formula  space group  system  method  remark  result  experiment
carbon disulfide  #136  -  evGW0@r2SCAN  -  computed smallest direct gap 6.418 eV  -
Ag3RbS2  #12  -  r²SCAN  -  computed smallest direct gap 0.666 eV  -
Cl4KTl  #88  -  GW (G₀W₀@PBE)  -  computed smallest direct gap 4.947 eV  -
HS2Ta  #160  -  HSE06+D3(BJ)  -  computed smallest direct gap 2.742 eV; hole mass (harmonic mean over directions) 0.975 m_e  -
BaGa4O7  #31  (001) in-plane biaxial strain of -0.5%  HSE06  -  computed smallest direct gap 4.651 eV  -
RbYbSe2  R-3m  +1% biaxial strain in the (0001) plane, other dimensions held  HSE06  4f levels left out  computed smallest direct gap 3.608 eV; energy relative to the unstrained cell 1.810 meV/atom  -
Br6PbSbTl  #149  -  HSE06  -  computed smallest direct gap 2.948 eV  -
zirconium disulfide  #166  -  vdW-DF-cx  -  computed smallest direct gap 1.468 eV  -
MgSr2Te3  #164  -  DD-PBE0  -  computed smallest direct gap 2.825 eV  -
Be3PbS4  #215  -  HSE06  -  computed smallest direct gap 2.202 eV  -
MgZnO2  P3m1  +3% uniaxial strain along [11-20], other dimensions held  HSE06  -  computed smallest direct gap 3.383 eV  MgZnO2 (alloy, P63mc): band gap = 4.5 eV (film)
AsCaCd  #12  -  r²SCAN  -  computed smallest direct gap 1.573 eV  -
O6PbSr2U  #225  -  EV93  -  computed smallest direct gap 0.903 eV  -
MgPb3Se6Sn2  #156  +2% axial strain along [11-20] at fixed cross-section  HSE06  -  computed smallest direct gap 0.445 eV  -
Ge2S7Sc2  #12  -  LAK  -  computed smallest direct gap 1.624 eV  -
AlGaIn2N4  #38  +1% axial strain in the [100] direction  BLYP+D3(BJ)  -  computed smallest direct gap 0.973 eV  -